First-principles data

Within DFT-PBEsol, K4SeSO6 (P3m1, #156) (-3% biaxial strain parallel to (0001), zero out-of-plane strain) is found to have a static permittivity of 8.0. LaAuZn2 (R3m, #160) was studied in LDA (VWN), where its density of states within about 0.2 eV of the Fermi level equals 0.901 states/eV per atom and its mean Fermi velocity equals 3.629 10⁵ m/s. Hf2Au2InGa (P-4m2, #115) was studied in DFT (r2SCAN), where its volume equals 21.1 Å³ per atom. graphite (carbon) (P6_3/mmc, #194) ([11-20]–[0001] shear strain: +2.4%) was studied in hybrid DFT (HSE06), where its theoretical band gap equals 0.00 eV. In experiments on unstrained C (graphite, P63/mmc), the band gap is 0.0 eV (0 K). Within DFT-PBEsol, Sr2PdLiN (P4/mmm, #123) is found to have a lowest optical phonon at the zone centre (negative if imaginary) of 49.81 cm⁻¹. Within DFT (r2SCAN), TiMnTe4 (P-3m1, #164) (pressurized to 1.5 GPa) is found to have a net moment of 0.51 μB per atom. Within sX-LDA, K2AlF5 (potassium pentafluoroaluminate) (P4/mmm, #123) is found to have a theoretical band gap of 9.23 eV. Within DFT-PBEsol, TiV5C4N2 (C2, #5) (remark: doubtful: it relaxed to a cell whose proportions differ from the given one's by over 8%) is found to have a bulk modulus of 316 GPa. Within DFT-PBEsol, CuYTe2 (I-42d) (remark: without LO-TO splitting) is found to have a top optical phonon of 181 cm⁻¹. In6AlAs6Sb (R3m, #160) (pressurized to 1 GPa) was studied in hybrid DFT (HSE06), where its theoretical band gap equals 0.00 eV. Within DFT-PBEsol, CeAgO (P4/nmm) is found to have an energy of formation of -1.87 eV per atom. Within r2SCAN+rVV10, NiAgTe (P4/nmm, #129) (fixed NiCuTe cell) is found to have a density of states within about 0.2 eV of the Fermi level of 0.392 states/eV per atom. Within hybrid DFT (HSE06), CoCu2 (P-62m, #189) is found to have an energy of formation of 0.15 eV per atom. Within r2SCAN+D3(BJ), RbHS (Cmcm) (at 3 GPa, started as Cmcm) is found to have a volume of 20.9 Å³ per atom. Within DFT (LDA), GeBiTe3 (P-31m, #162) is found to have a volume of 31.7 Å³ per atom. Ag2ZnSiSe4 (Pc, #7) was studied in DD-r2SCANH, where its theoretical band gap equals 2.21 eV. Within DFT (r2SCAN), InAlBP3 (Pmn21) is found to have a bulk modulus of 93 GPa. Mg2ZnO3 (C2/m, #12) was studied in DFT (r2SCAN), where its lowest optical phonon at the zone centre (negative if imaginary) equals 158.2 cm⁻¹, its mean lattice thermal conductivity at 300 K equals 13.85 W/(m K) and its mean lattice thermal conductivity at 300 K with a single isotope of each element equals 14.18 W/(m K). Hf2NbSe2Te4 (P3m1, #156) (uniaxial strain ∥ [11-20]: +1.5%, transverse dimensions constant) was studied in r2SCAN+D3(BJ), where its lowest optical phonon at the zone centre (negative if imaginary) equals 17.35 cm⁻¹. Within DFT-PBEsol, calcite-type GaBO3 (R-3c) (+1.6% uniaxial strain along [0001]) is found to have a theoretical band gap of 4.05 eV. Within DFT-PBEsol, CsRbK2CuAs2 (R3m, #160) is found to have a net moment of 0.13 μB per atom. Sn7Ge6Si3 (Pm) was studied in r2SCAN+rVV10, where its volume equals 26.9 Å³ per atom. Mg6SeTe5 (R3, #146) ((10-10) biaxial strain, ε = +2%) was studied in BEEF-vdW, where its volume equals 34.2 Å³ per atom. HfTiAu (P4/nmm, #129) was studied in DFT (r2SCAN), where its density of states within about 0.2 eV of the Fermi level equals 0.369 states/eV per atom. Within DFT (r2SCAN), TiTa2W (P4/mmm, #123) (fixed TiTa2Cr cell) is found to have a density of states within about 0.2 eV of the Fermi level of 1.252 states/eV per atom and a mean Fermi velocity of 4.287 10⁵ m/s. W2MoC3 (Cm, #8) was studied in PET-OMat-S (machine-learned potential) (remark: without LO-TO splitting), where its top optical phonon equals 675 cm⁻¹. Within hybrid DFT (HSE06), ordered Ga0.8Al0.2N (I-4m2, #119) (pressurized to 2 GPa) is found to have a theoretical smallest direct gap of 3.488 eV. In the lab, Ga0.8Al0.2N (alloy, P63mc) shows an optical gap of 3.88 eV (film, 298 K, n-type, on sapphire, transmission cut-off near 320 nm, optical transmission). RbGaPH (P63mc) was studied in PET-OMAD-S+D3(BJ) (machine-learned potential), where its volume equals 20.1 Å³ per atom. MgScPt (Cmcm, #63) ((001) biaxial strain, ε = -4.5%) was studied in hybrid DFT (HSE06), where its theoretical band gap equals 0.00 eV. Within PET-MAD-S 1.6+D3(BJ) (machine-learned potential), ScGaAlN3 (I4mm, #107) is found to have an elastic constant C44 of 198.0 GPa, a Poisson's ratio (Hill average) of 0.208, a longitudinal speed of sound in a polycrystal of 9.287 km/s, a transverse speed of sound in a polycrystal of 5.639 km/s and an elastic Debye temperature of 872.4 K. Within HISS, ScTiZn (P4/nmm, #129) is found to have a volume of 18.3 Å³ per atom. Within DFT-PBEsol, zinc-blende indium antimonide is found to have a volume of 34.6 Å³ per atom. As measured, it has a volume of 33.98 Å³/atom (diffraction).